[DFT-PBEsol] chalcopyrite LiInSe2 (I-42d), (110) surface, 6.3 Å film: mean nearest-neighbor separation = 2.506 Å, separation of the film's two opposite outermost atomic planes = 4.522 Å, closest atom–atom distance = 2.450 Å
[MACE-MPA-0+D3(BJ) (machine-learned potential)] beta-TaNO (P21/c, no. 14): enthalpy of formation = -2.11 eV/atom
[DFT-r2SCAN] trigonal CaAs2O6 (P-31m, no. 162), substitutional Sn on the As site, substituted fraction x = 1/6: lattice parameter a = 4.948 Å, lattice parameter c = 5.068 Å, average distance from the dopant site to its 6 nearest neighbors = 2.050 Å, relative change in volume per atom = 3.374 %
[MACE-MPA-0 (machine-learned potential)] orthorhombic TaW (Imma, no. 74), (010) slab, slab thickness = 6.8 Å: γ_surf = 2.92 J/m2
[DFT-r2SCAN] cubic Be4NiSi (F-43m, no. 216) (remark: doubtful): DOS within ~0.4 eV of E_F = 0.235 states/eV per atom
[DFT-PBE] beta-MoGe2 (I4/mmm, no. 139), substitutional Ti on the Mo site, substituted fraction x = 1/9: substitutional energy = -0.50 eV
[DFT-PBEsol] orthorhombic NiIrSi2 (Pmn21, no. 31), (100) slab, slab thickness = 5.2 Å: calculated bandgap = 0.00 eV
[DFT-PBEsol] trigonal PtCu5 (P-3m1, no. 164), substitutional Fe on the Cu site (site 3 of 3), 5% Fe doping: DOS within ~0.4 eV of E_F = 0.466 states/eV per atom, spin polarization near E_F = -28.38 %, net spin magnetisation per cell = 3.122 μ_B, highest spin magnetic moment among all atomic sites = 2.764 μ_B
[DFT-PBEsol] YGe2NbO8 (I-4), neutral Nb interstitial, 24-atom cell: net spin magnetisation per cell = 0.975 μ_B, highest spin magnetic moment among all atomic sites = 0.314 μ_B
[HSE06@PBE] monoclinic ordered W0.75Mo0.25S1.25Se0.75 (Pm, no. 6), neutral S-on-Se antisite (next to 3 W), 24 atoms/cell: calculated widest DOS gap near the Fermi level E_F = 1.458 eV, calculated E_LUMO − E_HOMO = 1.458 eV
[DFT (LDA)] α-Sn, (001) slab, H-terminated 14.9 Å slab: electron affinity = 4.49 eV
[DFT-PBE] wurtzite InAs (P63mc), (10-10) surface, 14.9 Å film: electron affinity = 4.38 eV [measured: InAs (cubic, F-43m): electron affinity = 4.9 eV]
[DFT-PBE] Hf3CN2 (I4/mmm): DOS within ~0.4 eV of E_F = 0.229 states/eV per atom
[DFT-PBEsol] tetragonal TiNbRu4Al2 (P4/mmm, no. 123), substitutional Ga on the Al site (site 1 of 2), substituted fraction x = 1/8: substitutional energy = 0.50 eV
[rev-vdW-DF2] rhombohedral ordered Ga0.75Al0.25As0.25Sb0.75 (R3m, no. 160), neutral As vacancy, vs. pure elements, 32 atoms/cell (remark: doubtful: it includes the strain energy of another functional's geometry): defect formation energy = 2.34 eV
[DFT-PBE] orthorhombic GeSi2 (Imm2, no. 44): volume per atom = 21.5 Å³/atom
[DFT-PBE] CsCl-type LiMg: lattice parameter a = 3.429 Å, calculated density = 1.287 g/cm^3, mean nearest-neighbor separation = 2.970 Å, average distance d_avg from Mg to the 8 nearest atoms = 2.970 Å
[DFT-HSE06] trigonal Mg3CdZn2O6 (P3m1, no. 156), neutral O vacancy (site 6 of 6), 36 atoms/cell: calculated widest DOS gap near the Fermi level E_F = 1.038 eV, calculated E_LUMO − E_HOMO = 1.038 eV
[DFT-PBE] orthorhombic GeSe2 (Fdd2, no. 43): volume per atom = 34.1 Å³/atom
[DFT-PBEsol] TiMoC2 (R-3m), (11-20) surface, 9.1 Å film: γ_surf = 3.22 J/m2
[DFT-PBEsol] hexagonal Si2CGe (P63mc, no. 186), substitutional N on the C site, substituted fraction x = 1/8: DOS within ~0.4 eV of E_F = 0.223 states/eV per atom
[DFT-r2SCAN] tetragonal ZrTi3NbN5 (I4mm, no. 107): DOS within ~0.4 eV of E_F = 0.401 states/eV per atom
[DFT-PBE] InTaO4, (001)-oriented film, ~8 Å thick: electron affinity = 3.92 eV
[rev-vdW-DF2] orthorhombic ordered PtSi0.5Ge0.5 (Pmc21, no. 26), (010) slab, slab thickness = 6.1 Å (remark: doubtful: it includes the strain energy of another functional's geometry): γ_surf = 1.88 J/m2
[DFT-r2SCAN] hexagonal MoSn2 (P6222, no. 180), neutral Sn vacancy, 27 atoms/cell (remark: doubtful: the moment doesn't fit the electron count, so bands are partly filled on this k-mesh): calculated E_LUMO − E_HOMO = 0.000 eV
[DFT-r2SCAN] PdNiSi2 (Pmmn), (010) surface, 4.9 Å film: vacuum work function = 4.50 eV
[WC] hexagonal ZrCo6Ge6 (P6/mmm, no. 191): volume per atom = 12.9 Å³/atom [measured: volume = 13.32 Å³/atom (diffraction)]
[PBE0@PBE] SnGeSe2 (Pmc21), sheet, 3 layers (remark: doubtful): ionization potential (IP) = 5.38 eV
[DFT-PBE] ordered W0.5Mo0.5S2, two-dimensional crystal, +2% in-plane biaxial strain: lattice parameter a = 3.249 Å, unit-cell edge length b = 5.629 Å, thickness between the outermost atoms = 3.094 Å
[DFT-HSE06] HfNi4As2, (001)-oriented film, around 8 Å in thickness, indices relative to the ordered structure's axes: calculated bandgap = 0.00 eV
[rVV10] orthorhombic GeS (Pnma): lattice parameter a = 10.78 Å, unit-cell edge length b = 3.723 Å, lattice parameter c = 4.422 Å, calculated density = 3.918 g/cm^3, mean nearest-neighbor separation = 2.485 Å, mean interlayer distance = 5.391 Å [measured: a = 10.44, b = 3.65, c = 4.3 Å (diffraction, on the paper's own axes), density = 4.24 g/cm³ (orthorhombic)]
[DFT-PBE] Ni2CuSn (Ama2), (100) surface, 6.5 Å film: vacuum work function = 4.62 eV